Calculated properties

Task: estimate the PBEsol result for neutral Te(Zn) in ZnSnCTe (R3m) (28-atom simulation cell).
Answer: DOS within ~0.4 eV of E_F 0.253 states/eV per atom

Q: What does PBE give for a neutral O interstitial in Si (Ia-3) (32-atom cell)?
A: The displacement d_max of the most displaced host atom is 0.410 angstrom.

Q: What does PBEsol give for a (100) thin film of TiNbO4 (~10 Å thick ({110} of the parent tetragonal lattice), outermost O replaced by Se)?
A: The DOS within ~0.2 eV of E_F is 0.539 states/eV per atom, the degree of spin polarisation around E_F is 17.01 % and the largest on-site spin moment is 0.486 μB.

Q: What does PBEsol give for the (0001) face of geikielite (MgTiO3) (4.6 Å thick)?
A: The calculated E_g is 3.50 eV.
Experimentally, bulk MgTiO3 (geikielite, R-3) has a band gap of 3.7 eV.

Q: What does SevenNet-l3i5 (machine-learned potential) give for the (010) face of baddeleyite-type NbNO (P21/c) (10.0 Å thick)?
A: The E_surf is 2.08 J m-2.

Task: estimate the PBEsol result for a (0001) thin film of Si3N4 (thickness ≈ 7 Å, P substituted for the outermost N).
Answer: ionization energy 5.83 eV

Task: estimate the PBE result for NbWGe2Si2 (Amm2).
Answer: unit-cell parameter a 4.688 angstrom, b lattice parameter 4.690 angstrom, c-axis lattice parameter 8.218 angstrom, D_calc 8.789 g/cm^3, nearest-neighbor distance averaged over all atoms 2.693 angstrom and minimum interatomic distance 2.690 angstrom

Task: estimate the PBEsol result for Al5P3As2 (R3m).
Answer: mean atomic volume 21.4 Å³/atom

Task: estimate the PET-MAD-S 1.6+D3(BJ) (machine-learned potential) result for ZrSn3Se2S6 (C2/m).
Answer: ΔE_f -0.84 eV per atom

Q: What does r2SCAN give for the (11-20) face of In2NAs (R3m) (3.9 Å thick) (remark: doubtful: it includes the strain energy of another functional's geometry)?
A: The E_surf is 0.37 J m-2.

Q: What does HSE06 give for Bi(Se) in a sheet of SiSSe (1 in every 12 substituted)?
A: The calculated widest band gap in the vicinity of the Fermi level is 0.817 eV, the calculated highest occupied to lowest unoccupied eigenvalue gap is 0.000 eV and the largest on-site spin moment is 0.165 μB.

Task: estimate the r2SCAN result for Zr2HfTiO8 (Immm) (remark: doubtful: it includes the strain energy of another functional's geometry).
Answer: ΔE_f -3.65 eV per atom

Q: What does PBEsol give for KB3H3 (Fm-3m)?
A: The unit-cell parameter a is 8.703 angstrom.
In the lab, it shows a = 8.839 Å (diffraction).

Task: estimate the LDA result for neutral V(Ge) (site 1 of 2) in GeSiO4 (Pmmm) (36-atom simulation cell) (remark: doubtful: the moment doesn't fit the electron count, so bands are partly filled on this k-mesh).
Answer: calculated widest band gap in the vicinity of the Fermi level 2.791 eV and calculated highest occupied to lowest unoccupied eigenvalue gap 0.000 eV

Task: estimate the PBEsol result for SnWO4 (I41md).
Answer: DOS within ~0.4 eV of E_F 0.416 states/eV per atom

Task: estimate the r2SCAN result for In2Ga2AlSb5 (R3m).
Answer: calculated highest occupied to lowest unoccupied eigenvalue gap 0.000 eV